Simulation summary

Formula; Space group; Theory; Result; observed
Zn2SnSiAs4; I-4; HSE06 hybrid DFT; "bulk modulus in HSE06 68 GPa; shear modulus in HSE06 40 GPa; Young's modulus in HSE06 101 GPa"; -
BaY2ZnO5; Pnma; HSE06 hybrid DFT; "bulk modulus in HSE06 136 GPa; shear modulus in HSE06 68 GPa; Young's modulus in HSE06 175 GPa"; -
D022 TaAl3; -; HSE06 hybrid DFT; "bulk modulus in HSE06 142 GPa; shear modulus in HSE06 116 GPa; Young's modulus in HSE06 273 GPa"; -
Zn2TiON2; Cmc21; HSE06 hybrid DFT; "bulk modulus in HSE06 120.9 GPa; shear modulus in HSE06 52 GPa; Young's modulus in HSE06 137 GPa"; -
Li2TiN2; P-3m1; HSE06 hybrid DFT; "bulk modulus in HSE06 139.8 GPa; shear modulus in HSE06 129 GPa; Young's modulus in HSE06 297 GPa"; -
antiperovskite Ca3SnO; Pm-3m; HSE06 hybrid DFT; "bulk modulus in HSE06 59 GPa; shear modulus in HSE06 51 GPa; Young's modulus in HSE06 119 GPa"; -
calcite-type AlBO3; R-3c; HSE06 hybrid DFT; "bulk modulus in HSE06 226 GPa; shear modulus in HSE06 151 GPa; Young's modulus in HSE06 370 GPa"; bulk modulus = 207.2 GPa (synchrotron powder XRD in a diamond anvil cell at room temperature)
CuZn2GaTe4; I-42m; HSE06+D3; "bulk modulus in HSE06 57 GPa; shear modulus in HSE06 26 GPa; Young's modulus in HSE06 69 GPa; mean sound speed 2.345 km/s; shear modulus of the softest plane and direction 16.5 GPa"; -